DFT results

| Compound | Symmetry | System | Method | Result | measured |
|---|---|---|---|---|---|
| monoclinic Au₃HSe₂O₈ | C2/m | - | DFT-r2SCAN | net magnetization 0.0 μ_B/atom | - |
| hexagonal InFeO₃ | - | - | r2SCAN+U+rVV10 | compression modulus 192 GPa | - |
| hexagonal zinc niobium fluoride (ZnNbF₆) | P6₃/mmc | - | DFT-r2SCAN | density 3.53 g/cm³; energy relative to competing phases 76 meV atom⁻¹; energy of cohesion 4.59 eV/atom | - |
| monoclinic gold tantalum fluoride (Au₂TaF₃) | P2₁/m | - | DFT-r2SCAN | density 10.19 g/cm³; energy relative to competing phases 74 meV atom⁻¹; energy of cohesion 4.93 eV/atom; total density of states (TDOS) at E_F 0.22 per eV per atom | - |
| orthorhombic manganese iron bromide (Mn₂FeBr₆) | Pnnm | - | r2SCAN+rVV10 | E_form -1.0 eV/atom | - |
| ε-GaSe | - | - | DFT-r2SCAN | electronic dielectric permittivity ε_el (r2SCAN meta-GGA) 6.86 | electronic permittivity = 7.1 (ε, single crystal, in the basal plane, 298 K, 0.8-1.1 um, reflectance) |
| Sc2Au4ZnAl | P-3m1 | (10-11) surface | DFT-r2SCAN | E_surf 1.4 J m⁻² | - |
| hexagonal ordered HfI₁.₅Br₁.₅ | P-62m | - | DFT-r2SCAN | theoretical bandgap 0.4 eV | - |
| hexagonal intermetallic YVCo₃ | P-6m2 | - | DFT-r2SCAN | density 7.41 g/cm³; energy relative to competing phases 126 meV atom⁻¹; energy of cohesion 4.61 eV/atom; total density of states (TDOS) at E_F 0.75 per eV per atom | - |
| hauerite (MnS2) | Pa-3 | - | r2SCAN+rVV10 | mean atomic volume 18 Å3/atom | volume = 18.76 Å³/atom (diffraction) |
| Be4SiN4 | Cm | - | DFT-r2SCAN | shear modulus G 180 GPa; modulus of elasticity 426 GPa | - |
| orthorhombic yttrium iron silicide (Y₃Fe₂Si₃) | Cmcm | - | DFT-r2SCAN | density 5.09 g/cm³; energy relative to competing phases 39 meV atom⁻¹; energy of cohesion 5.10 eV/atom; total density of states (TDOS) at E_F 0.38 per eV per atom | - |